Calculated properties

CsCl-type silver(I) chloride; r2SCAN+rVV10; magnetization M: 0.0 Bohr magnetons per atom
KBaP in #62, temperature: 300; Boltzmann equation in r2SCAN+rVV10; average κ_lat (r2SCAN+vdW, 300 K): 1.15 W/mK; lattice contribution to the thermal conductivity along the least conducting axis at 300 K, calculated by solving the BTE with the r²SCAN functional: 1.13 W/mK; max/min LTC anisotropy at 300 K (DFT-r2SCAN + BTE): 1.03; mean ratio of phonon line width to phonon frequency at 300 K (DFT-BTE, r2SCAN): 3.72 %; proportion of κ_L due to wave-like phonon tunnelling at 300 K (Boltzmann equation, r2SCAN): 12.25 %
bromellite (beryllia); r²SCAN; volume: 7 Å3/atom [measured: volume = 6.90 Å³/atom (diffraction)]
Hf3B2C2 in R-3m; phonons alone in r2SCAN, at 300 K; electron MFP at 300 K from r²SCAN: 17.9 nm